Calculated properties

When Hf4MgC2As in P-6m2 (+1.6% uniaxial strain along [0001], other dimensions held) is calculated with DFT (PBEsol), the density of states within about 0.2 eV of the Fermi level is 0.619 states/eV per atom, the energy relative to the unstrained cell is 2.515 meV/atom and the uniaxial stress, positive in tension is 3.211 GPa.
When TiAu4 in I4/m (-2% biaxial strain in the (001) plane) is calculated with DFT (PBEsol), the volume is 16.4 Å³/atom.
In experiments on KGdTe4 (P4/nbm), the volume is 33.85 Å³/atom (diffraction). When KGdTe4 in P4/nbm is calculated with r2SCAN meta-GGA, the volume is 34.8 Å³/atom.
When C3H20N4S10 in Fmm2 (at 1.5 GPa) is calculated with r2SCAN+rVV10, the volume is 12.2 Å³/atom.
We ran r2SCANh on La2PbHfO6 in R3 (on the lattice of La2PbTiO6) and found that its calculated band gap is 4.18 eV.
We ran MACE-MPA-0 (machine-learned potential) on Y3Co3Ge in Cmcm and found that its bulk modulus is 87 GPa.
We ran r2SCAN meta-GGA on La4Ga3FeO12 in P-1 and found that its bulk modulus is 179 GPa.
We ran rMS-RPBEl on C6H8Cl2N2Ni in P2/c (remark: doubtful) and found that its hole mass (harmonic mean over directions) is 2.577 m_e.
When In5Al2Sb7 in I-4m2 is calculated with r2SCAN meta-GGA, the density is 5.242 g/cm³, the mean distance to the nearest neighbour is 2.782 Å, the lattice constant a is 4.560 Å, the lattice constant c is 45.11 Å and the mean distance from the In site to its 4 nearest neighbours is 2.824 Å.
We ran HSE06 hybrid DFT on BaLaNO in R3m (-0.8% biaxial strain in the (0001) plane) and found that its mean electron mass is 0.58 m_e.
We ran DFT (PBEsol) on PNi2GaO6 in R3 and found that its energy of formation is -1.40 eV/atom.
When AuRh7 in Fm-3m (-2.4% uniaxial strain along [110]) is calculated with HSE06 hybrid DFT, the volume is 13.8 Å³/atom.
We ran MACE-MPA-0 (machine-learned potential) on Pt5NiAs in P4/mmm and found that its energy of formation is -0.12 eV/atom.
We ran MACE-MPA-0 (machine-learned potential) on MnNi2Al5 in I4/mmm and found that its shear modulus (Hill average) is 59.20 GPa, its Young's modulus (Hill average) is 151.3 GPa, its elastic constant C11 is 194.7 GPa, its elastic constant C12 is 54.13 GPa, its elastic constant C13 is 93.69 GPa and its elastic constant C33 is 149.9 GPa.
We ran PET-OMat-S (machine-learned potential) on PbSi7C2 in Cm (remark: without LO-TO splitting) and found that its top optical phonon is 743 cm-1.
When ordered PtGe0.5Si0.5 in Pmma is calculated with SevenNet-l3i5 (machine-learned potential), the energy of formation is -0.46 eV/atom.